According to r²SCAN, orthorhombic La₂Al₃Si (Pmm2) has a formation enthalpy of -0.6 eV/atom. At the r2SCANh level, La8YCu7O24 (Pm-3m) shows a density of 7.17 g cm⁻³ and an E_hull (compound itself excluded from the hull) of 92 meV atom⁻¹. At the r2SCAN+U level, Ca12Fe8Zr7TiSi4O48 (P-1) shows a volume of 12 Å3/atom. At the r²SCAN level, the (101̄7) face of rhombohedral Sc₂SbTe (R3̄m) shows a WF of 3.8 eV. At the r²SCAN level, a neutral O vacancy defect in rhombohedral ordered In₁.₅Ga₀.₅O₃ (R3̄) (at the O-rich extreme) shows an energy of formation of 4.4 eV. At the r2SCAN+rVV10 level, rhombohedral Cd₂Ga₂Se₅ (R3m) shows a volume of 25 Å3/atom. At the HSE level, scheelite-type CaMoO₄ (I4₁/a) shows a HSE06 minimum same-k energy spacing from the lowest conduction band to the next near the conduction band minimum (up to 5 eV) of 0.27 eV. According to r²SCAN, tetragonal W₃P (I4̄2m) has a crystal elongation from the Wulff construction of 1.3, a flatness of the Wulff construction of 1, a proportion of the equilibrium particle surface occupied by the dominant facet type of 61 %, an area-weighted mean surface energy from the Wulff construction of 2.06 J/m^2, a ΔEf (5 nm particle) of 0.144 eV/atom and a sphericity Ψ of the equilibrium particle shape of 0.88. At the r²SCAN level, a neutral C vacancy defect in tetragonal ScNiC₂ (P4/nmm) shows a change in total cell magnetization due to one vacancy of 0.00 Bohr magnetons. At the r2SCAN+rVV10 level, monoclinic Na₂CeCu₂Te₄ (C2/m) (remark: the magnetic order is undecided) shows a largest atomic magnetic moment of 0.49 Bohr magnetons, a μ_0M_s of 0.00 T, an absolute DOS spin polarization at EF of 0.00 % and an energy advantage of parallel spin alignment over the best alternative arrangement of -1 meV per magnetic atom. According to MS2, orthorhombic LaPd₂Al₁₀ (Fmmm) has a calculated E_gap of 0.0 eV. At the r2SCAN+U (on a learned potential's structures, which DFT didn't relax again where its forces were small, with any size correction from that potential's own relaxations) level, orthorhombic Ni₃(PO₄)₂ (Cmce) shows a copper interstitial migration energy along the most favorable pathway of 1.595 eV. At the HSE level, orthorhombic Cs₂PbTe₃ (Pnma) shows a calculated E_gap of 0.7 eV. At the r²SCAN level, cubic Y₅Mg₂₄ (I4̄3m) shows a total magnetic moment per atom of 0.0 Bohr magnetons per atom. At the r2SCAN+rVV10 level, a neutral Te vacancy in Cu2BeSnTe4 (I-4) (Te-rich) shows an energy of formation of 2.0 eV. At the r²SCAN level, monoclinic ordered W₀.₉₃₇₅Mo₀.₀₆₂₅B (C2) shows a volume of 10 Å3/atom. At the r²SCAN level, orthorhombic Dy₂PtSi₃ (Fmmm) shows a G of 75 GPa and a Young's modulus of 187 GPa. At the r²SCAN level, orthorhombic CaCuGe₂ (Cmcm) shows a mean formation energy of a set of vacancies of 1.02 eV. According to r²SCAN, PbOs2O6 (P-31m) has a total magnetic moment per atom of 0.0 Bohr magnetons per atom. At the r²SCAN level, orthorhombic Li₂FePd₃ (Cmmm) shows an energy cost of the most favourable interchange of two atoms of different species of 0.12 eV. At the r2SCAN+U level, pyrochlore Gd₂Ti₂O₇ shows a formation enthalpy of -3.6 eV/atom. When it is measured, the formation enthalpy is -3823 kJ/mol, or -3.602 eV/atom (high-temperature oxide melt solution calorimetry). According to r2SCAN+rVV10, cubic Cu₃MnTe₄ (P4̄3m) has a volume of 24 Å3/atom. At the r²SCAN level, orthorhombic La₅Ir₂Pt₂ (Cmce) shows a total magnetic moment per atom of 0.0 Bohr magnetons per atom. At the r2SCAN+rVV10 level, orthorhombic NaHoHf₂O₆ (Imm2) shows a density of 8.45 g cm⁻³ and an E_hull (compound itself excluded from the hull) of 56 meV atom⁻¹.